ordered Sn0.5Ge0.5O2 (space group No. 119) | GW (G0W0@r2SCAN) | calculated smallest direct gap: 4.194 eV
zirconia (space group No. 137), uniaxially strained by -2% along [001] | HSE12 | calculated smallest direct gap: 6.156 eV [experiment: ZrO2 (tetragonal, P42/nmc): smallest direct gap = 5.87 eV (film, nanostructure, 5 nm layers in Al2O3 nanolaminate, Al2O3 absorption subtracted, optical transmission and reflection)]
Ba2WO5 (space group No. 62), uniaxially strained by +2.4% along [100] | r²SCAN | calculated smallest direct gap: 3.343 eV [experiment: unstrained Ba2WO5 (Pnma): band gap = 3.9 eV (powder, UV-vis diffuse reflectance)]
Li2RuZnC6N6 (space group No. 225) | HSE | calculated smallest direct gap: 4.126 eV
Pb3Nb2O8 (space group No. 166) | vdW-DF2 | calculated smallest direct gap: 3.075 eV
GaAl2BN4 (space group No. 82), at a pressure of 4 GPa | HSE | calculated smallest direct gap: 4.375 eV
wurtzite zinc sulfide (space group No. 186), uniaxially strained by -1.5% along [1-100] | HSE | calculated smallest direct gap: 3.412 eV [experiment: unstrained ZnS (2H, P63mc): band gap = 3.91 eV (2 K, gap at Gamma)]
MgPb3Sn2Te6 (space group No. 12) | optB86b-vdW | calculated smallest direct gap: 0.616 eV
MgZn3Se4 (space group R3m) | HISS+SOC | calculated smallest direct gap: 2.855 eV
Al2B3N5 (space group No. 119) | HSEsol | calculated smallest direct gap: 4.541 eV
MgZn5S3Se3 (space group No. 156) | GGA-PBEsol | calculated smallest direct gap: 1.607 eV
LiCuAl2S4 (space group I-4), on the lattice of LiCuAl2Se4 | GW (G0W0@r2SCAN) | calculated smallest direct gap: 2.766 eV
MgZn4Se2Te3 (space group R3m), +1% uniaxial strain along [1-100] | r2SCAN+SOC | calculated smallest direct gap: 0.846 eV
ordered Ge0.25Si0.75 (space group No. 160), ε_biax = +1.6% in the (0001) plane, all other strains zero | DFT-LDA | calculated smallest direct gap: 0.769 eV
AgSc3As2Se2 (space group No. 115) | HSE | calculated smallest direct gap: 2.295 eV | hole mass (harmonic mean over directions): 1.022 m_e
Ga5AlP4As2 (space group No. 156) | M06-SX | calculated smallest direct gap: 1.752 eV
RbCsSc2S4 (space group No. 187) | MN12-SX | calculated smallest direct gap: 3.226 eV
GaAl2P2Sb (space group No. 119), uniaxially strained by -1.2% along [001] | rSCAN | calculated smallest direct gap: 1.275 eV
SnO2 (space group Pnma) | MS-B86bl | calculated smallest direct gap: 1.456 eV [experiment: SnO2 (rutile, P42/mnm): band gap = 3.5 eV]
ordered Mg0.5Cd0.5Te (space group No. 31) | HSE | calculated smallest direct gap: 2.314 eV
ordered Mg0.2Cd0.8Te (space group No. 160), +2.25% [1-100] uniaxial strain, lateral dimensions fixed | GGA-PBEsol | calculated smallest direct gap: 0.757 eV
MgWS4 (space group P2/c) | PBE0 | calculated smallest direct gap: 1.184 eV
beta-cristobalite silica (space group No. 122), (001) biaxial strain, ε = +0.8% | DFT-LDA | calculated smallest direct gap: 5.722 eV [experiment: unstrained SiO2 (P42/mnm): optical gap = 8.75 eV (single crystal, 290 K, optical absorption threshold)]
potassium cyanamide (space group No. 12) | r2SCAN0 | calculated smallest direct gap: 5.639 eV
Na2PbOTe (space group No. 123) | r²SCAN | calculated smallest direct gap: 0.312 eV
NaBrF2 (space group No. 194) | evGW0@PBEsol | calculated smallest direct gap: 5.620 eV
GaAlB2N4 (space group Pm) | M05 | calculated smallest direct gap: 6.557 eV
Sn2Ge3S2Te3 (space group Cm) | HSE | calculated smallest direct gap: 0.817 eV
CaAgSCl (space group No. 166), lattice parameters set to CaAgSeCl values | TM | calculated smallest direct gap: 1.865 eV
fluorite-type strontium chloride, uniaxially strained by -0.8% along [110] | HSE06+D3 | calculated smallest direct gap: 6.825 eV | energy relative to the unstrained cell: 0.264 meV/atom | uniaxial stress, positive in tension: -0.247 GPa [experiment: unstrained SrCl2 (Fm-3m): band gap = 7.5 eV (Cl K and L2)]
Pb2Cd2SSe3 (space group No. 6), applied [001]–[010] shear of +1.2% | HSE | calculated smallest direct gap: 1.125 eV | energy relative to the unstrained cell: 0.234 meV/atom | shear stress: 0.247 GPa
NaBiSeTe (space group No. 160) | r²SCAN | calculated smallest direct gap: 1.732 eV